When Zr2Zn2Sn (Cmmm) is calculated with r²SCAN, the volume is 18.8 Å³/atom.

We ran r²SCAN on monoclinic GeMoO4 (P21/c) and found that its volume is 10.1 Å³/atom.

When LaCuSiTe4 (P-1) (no spin) is calculated with r2SCAN+rVV10, the volume is 31.3 Å³/atom.

When monoclinic ZrNbO4 (C2/m) is calculated with HSE06, the volume is 11.8 Å³/atom.

When Sc2VN3 (Immm) is calculated with PBEsol, the volume is 10.1 Å³/atom.

When monoclinic yttrium(III) fluoride (P21/m) (ISPIN = 1) is calculated with r2SCAN+rVV10, the volume is 14.3 Å³/atom. When YF3 (Pnma) is measured, the volume is 11.96 Å³/atom (diffraction).

We ran r²SCAN on Tl5PbSi3 (Cmce) and found that its volume is 27.0 Å³/atom.

We ran r²SCAN on Li4IrO4 (I4/m) and found that its volume is 10.4 Å³/atom.

When tetragonal AlRuO4 (I41md) is calculated with r2SCAN+U, the volume is 9.8 Å³/atom.

We ran r²SCAN on monoclinic CaMgGe2 (P21/m) and found that its volume is 23.0 Å³/atom.

We ran r²SCAN on Ca3ScAlSb4 (Pnnm) and found that its volume is 29.0 Å³/atom.

When WNi3P4 (P21/m) is calculated with r2SCAN+rVV10, the volume is 12.8 Å³/atom.

When monoclinic Ta3C (C2/m) is calculated with r²SCAN, the volume is 14.9 Å³/atom.

When ZrTiFe4 (F-43m) is calculated with r²SCAN, the volume is 14.1 Å³/atom.

When trigonal ScGe2As4 (P-3m1) is calculated with r2SCAN+rVV10, the volume is 23.6 Å³/atom.

When trigonal Mn2Ru2RhSn (P-3m1) is calculated with r²SCAN, the volume is 14.6 Å³/atom.